Calculated properties

r²SCAN gives PtCoFe (space group Pnma, orthorhombic) an electronic density of states near the Fermi level (within about 0.4 eV) of 0.801 states/eV per atom, a spin polarisation in the vicinity of the Fermi level of -62.99 % and a max. atomic spin moment ms of 3.117 μB. r²SCAN gives Pt2Co3Fe3 (space group Pmm2, orthorhombic) an electronic density of states near the Fermi level (within about 0.2 eV) of 0.600 states/eV per atom, a spin polarisation in the vicinity of the Fermi level of -60.86 % and a max. atomic spin moment ms of 3.178 μB. PET-OMat-S (machine-learned potential) gives PtRuP (space group F-43m, cubic) a bulk modulus B0 of 228 GPa. r²SCAN predicts that Y2ZrIr3 (space group P4/mmm) has a mean atomic volume of 19.3 A^3/atom. PET-OMat-S (machine-learned potential) gives Ni2Co4Ir (space group R3m, rhombohedral) a VRH shear modulus G of 107.9 GPa, a Young's modulus (Voigt–Reuss–Hill average) of 274.9 GPa, an elastic tensor component C11 of 388.3 GPa, an elastic tensor component C12 of 136.6 GPa, an elastic tensor component C13 of 99.41 GPa and an elastic tensor component C33 of 382.4 GPa. PET-OMat-S (machine-learned potential) gives Mg6FeCoC8 (space group P-1) a bulk modulus B0 of 74 GPa. PET-OMat-S (machine-learned potential) gives CoZr4Se8 (space group C2/m, monoclinic) a VRH shear modulus G of 32.57 GPa, a Young's modulus (Voigt–Reuss–Hill average) of 79.98 GPa, a Hill-averaged Poisson ratio of 0.228, a polycrystalline longitudinal sound velocity of 3.967 km/s, a polycrystalline shear wave velocity of 2.355 km/s and a θD from elastic constants of 273.2 K. vdW-DF2 gives MnN2Se2 (space group P-3m1, trigonal) (+3% biaxial strain in the (0001) plane, other dimensions held) a magnetic moment of 0.59 μ_B/atom. DFT-LDA predicts that Pt2TaSSe5 (space group P3m1, trigonal) has an electronic density of states near the Fermi level (within about 0.2 eV) of 0.341 states/eV per atom. GGA-PBEsol predicts that LaAsS4 (space group I41/a, tetragonal) has a ΔEf of -0.84 eV/atom. GGA-PBEsol predicts that UCo2P2 (space group P4/nmm) has an elastic tensor component C44 of 105.7 GPa, a max. atomic spin moment ms of 1.311 μB, a Hill-averaged Poisson ratio of 0.311, a polycrystalline longitudinal sound velocity of 5.714 km/s, a polycrystalline shear wave velocity of 2.992 km/s and a θD from elastic constants of 420.1 K. SevenNet-0 (machine-learned potential) gives Ga2CuPSe2 (space group I-4m2, tetragonal) a VRH shear modulus G of 22.99 GPa, a Young's modulus (Voigt–Reuss–Hill average) of 61.86 GPa, an elastic tensor component C11 of 100.2 GPa, an elastic tensor component C12 of 39.53 GPa, an elastic tensor component C13 of 56.91 GPa and an elastic tensor component C33 of 95.04 GPa. GGA-PBEsol predicts that HgTe (space group P42/mnm, tetragonal) has a calculated electronic band gap of 0.00 eV. Experimentally, HgTe (F-43m) has a band gap of 0 eV (a semimetal, at an unstated temperature). HSE12 predicts that HgMg4S5 (space group I-4) (+3% uniaxial strain along [110]) has a calculated minimum direct energy gap of 3.694 eV. r²SCAN gives Zn4O3Se (space group I-42m, tetragonal) a mean atomic volume of 13.9 A^3/atom. GGA-PBEsol predicts that LiIBr2 (space group R-3m, rhombohedral) (remark: without LO-TO splitting) has a highest optical phonon frequency at Γ of 228 cm^-1. GGA-PBEsol gives TiPrGe (space group P4/nmm, tetragonal) (remark: doubtful: the cells may be in different spin or electronic states, so their differences needn't come from the stated change) a magnetic moment of 0.79 μ_B/atom. r2SCAN+D3(BJ) gives Bi4RuBr2 (space group I4/m, tetragonal) (remark: doubtful: the cell's symmetry or starting geometry may have kept it from a lower structure) an effective mass of electrons of 0.60 mₑ. HSE gives BiAuNa2 (space group Cmcm, orthorhombic) (remark: doubtful) a calculated electronic band gap of 0.71 eV. GGA-PBEsol predicts that SbAl2NAs2 (space group Imm2) has a ΔEf of -0.10 eV/atom. MS-B86bl predicts that MnFe3Co3 (space group Fmm2) (+2.4% uniaxial strain along [010]) has an electronic density of states near the Fermi level (within about 0.2 eV) of 0.652 states/eV per atom, a spin polarisation in the vicinity of the Fermi level of -29.32 % and a max. atomic spin moment ms of 2.983 μB. rev-vdW-DF2 gives SeO2 (space group Fm-3m) a θD from elastic constants of 477.9 K. GGA-PBEsol gives TiAu4 (space group I4/m) (+2% biaxial strain in the (001) plane) (remark: doubtful: the average over energy may be far from the value at the Fermi level itself, and can even change the other way) an electronic density of states near the Fermi level (within about 0.2 eV) of 0.534 states/eV per atom. HSE predicts that Sc2S3 (space group Fddd, orthorhombic) (at 1 GPa) has a mean atomic volume of 21.0 A^3/atom.